First-principles data

B2 PtAl [Pm-3m] / PBEsol / volume 14.3 Å³ per atom
Ge9Si [R3m] / Tersoff (force field) / volume 22.3 Å³ per atom
In2Ga2AsBi3 [R3m] / PBE+D3(BJ) / volume 33.1 Å³ per atom
CrN [I4/mmm], -2.4% biaxial strain parallel to (001) / LDA / volume 7.8 Å³ per atom [experimental value: unstrained CrN (Fm-3m): volume = 8.92 Å³/atom (diffraction)]
TiHf2NbO8 [Cmmm], +2.4% biaxial strain in the (001) plane / PBEsol / volume 12.1 Å³ per atom
SnO2 [R32] / rigid-ion Morse (force field) / volume 29.0 Å³ per atom [experimental value: SnO2 (P42/mnm): volume = 11.92 Å³/atom (diffraction)]
Ga2Al2Sb3P [P3m1], +1.5% biaxial strain in the (0001) plane / PBEsol / volume 27.2 Å³ per atom
NiCuAl3 [P3m1], 5 GPa / EAM (force field) / volume 15.0 Å³ per atom
BaTiO3 [Amm2], -1.6% uniaxial strain parallel to [100] / rigid-ion Morse (force field) (remark: doubtful) / volume 12.8 Å³ per atom [experimental value: unstrained BaTiO3 (Amm2): volume = 12.87 Å³/atom (diffraction)]
SrC2N2S2 [C2/c], -1.6% uniaxial strain parallel to [010] / PBEsol / volume 18.5 Å³ per atom [experimental value: unstrained SrC2N2S2 (C2/c): volume = 19.12 Å³/atom (diffraction)]
Bi3AlN4 [P-43m] / PBE / volume 18.2 Å³ per atom
Na4Au2SbAs [Amm2], -0.75% biaxial strain parallel to (100) / PET-OMAD-S (machine-learned potential) / volume 23.4 Å³ per atom
Co2PtSi6 [P-3m1] / PBEsol / volume 13.6 Å³ per atom
Rb4Fe3HgF12 [R-3m] / PBE+U / volume 17.6 Å³ per atom
LaTaO4 [P2/c] / r2SCAN / volume 13.8 Å³ per atom [experimental value: LaTaO4 (Cmc21): volume = 13.72 Å³/atom (diffraction)]
RbKRe4As4 [C2/m], +1.5% biaxial strain in the (010) plane / SevenNet-0 (machine-learned potential) (remark: doubtful: it relaxed to a cell whose proportions differ from the given one's by over 8%) / volume 24.1 Å³ per atom